Q: What does Stillinger-Weber (force field) give for Hg4S2SeTe in P3m1 (P3m1 ordering, 40% unlike pairs)?
A: The mean atomic volume is 27.7 Å3/atom.

Task: estimate the HSEsol result for La2GeSiO7 in Cm.
Answer: theoretical minimum direct energy gap 6.026 eV

Task: estimate the MACE-MPA-0 (machine-learned potential) result for MgZn2Se3 in P3m1.
Answer: bulk modulus 53 GPa

Q: What does PBE give for HfTiSi2 in Pmc21 (-1.5% (001) biaxial strain)?
A: The mean atomic volume is 15.9 Å3/atom.

Q: What does r2SCAN give for MnFe2Pt3Ni6 in Pmm2?
A: The density of electronic states g(E) within roughly 0.4 eV on either side of the Fermi level is 0.514 states/eV per atom, the spin polarization P close to the Fermi level is -39.90 % and the maximum site-projected spin moment is 3.792 Bohr magnetons.

Task: estimate the SevenNet-l3i5 (machine-learned potential) result for magnesium hafnate (MgHfO3) in Cm (remark: without LO-TO splitting).
Answer: ω_max(Γ) 663 cm-1

Q: What does PBE give for Mn6InSb in P-6m2 (spins antiparallel between neighbouring (0001) planes)?
A: The theoretical band gap is 0.00 eV.

Q: What does r2SCAN give for dicesium trisulfide (Cs2S3) in Cmc21 (shear strain of +3.6% between the [010] and [001] directions)?
A: The CBM effective mass is 0.68 m0.

Q: What does r2SCAN give for HfW2Mo3N6 in P-3m1?
A: The density of electronic states g(E) within roughly 0.4 eV on either side of the Fermi level is 0.374 states/eV per atom.

Task: estimate the WC result for a two-dimensional crystal of indium monoiodide (InI).
Answer: CBM effective mass 0.23 m0

Task: estimate the PBEsol result for Hf3Si3N8 in R3.
Answer: minimum optical phonon frequency ω_min at the Γ point (imaginary modes negative) 83.29 cm-1, mean electronic dielectric constant ε_∞ 6.666, long-wavelength refractive index n_∞ averaged over polarisation directions 2.582 and optical anisotropy Δn (n_e − n_o) -0.066

Task: estimate the rSCAN result for In2GeSiO7 in Cm (remark: doubtful).
Answer: directionally averaged hole effective mass (harmonic mean) 2.181 m0

Task: estimate the GFN1-xTB (tight binding) result for In5AlN6 in R3 (-2.4% (0001) biaxial strain).
Answer: energy relative to the unstrained structure 8.769 meV per atom and mean in-plane stress (negative in compression) -3.646 GPa

Task: estimate the PBEsol result for CsSnI2Br perovskite in P4/mmm (+1.5% [100] uniaxial strain, lateral dimensions fixed).
Answer: minimum optical phonon frequency ω_min at the Γ point (imaginary modes negative) -62.80 cm-1

Task: estimate the PBEsol result for zinc metatitanate (ZnTiO3) in Pm-3m (external pressure of 8 GPa).
Answer: mean atomic volume 10.6 Å3/atom

Task: estimate the SevenNet-0 (machine-learned potential) result for PbSi5C4Ge2 in P3m1.
Answer: minimum optical phonon frequency ω_min at the Γ point (imaginary modes negative) 19.01 cm-1

Task: estimate the rigid-ion Morse (force field) result for cubic BaTiO3 in Pm-3m (+1% biaxial strain in the (001) plane).
Answer: mean atomic volume 12.9 Å3/atom
As measured, unstrained BaTiO3 (Pm-3m) has a volume of 12.86 Å³/atom (diffraction).

Task: estimate the PBEsol result for YRh5 in P6/mmm.
Answer: unit-cell parameter a 5.149 Å, length of lattice vector c 4.269 Å, density 10.22 g/cm3 and average nearest-neighbor distance ⟨d_NN⟩ 2.650 Å
In the lab, it shows a = 5.141, c = 4.294 Å.

Q: What does PBE give for ScTaGe4 in F222 (-0.8% axial strain in the [100] direction)?
A: The mean atomic volume is 17.1 Å3/atom.

Q: What does SevenNet-l3i5+D3(BJ) (machine-learned potential) give for SiCO4 in Cmmm (remark: doubtful: it relaxed to a cell whose proportions differ from the given one's by over 8%; without LO-TO splitting)?
A: The ω_max(Γ) is 1751 cm-1.

Task: estimate the PET-MAD-S 1.6 (machine-learned potential) result for Ta5N6 in P63/mcm (+2% (0001) biaxial strain).
Answer: mean atomic volume 11.3 Å3/atom
When unstrained Ta5N6 (P63/mcm) is measured, the volume is 10.92 Å³/atom (diffraction).

Q: What does PET-OMAD-S (machine-learned potential) give for Cd4CCl4 in I4/mmm?
A: The minimum optical phonon frequency ω_min at the Γ point (imaginary modes negative) is 44.43 cm-1.

Q: What does PET-OMat-S (machine-learned potential) give for CaPbNb2O6 in P4/mmm?
A: The mean atomic volume is 13.6 Å3/atom.

Task: estimate the PBE result for trigermanium tetranitride (Ge3N4) in P31c (-1% axial strain in the [0001] direction) (remark: doubtful).
Answer: directionally averaged hole effective mass (harmonic mean) 1.364 m0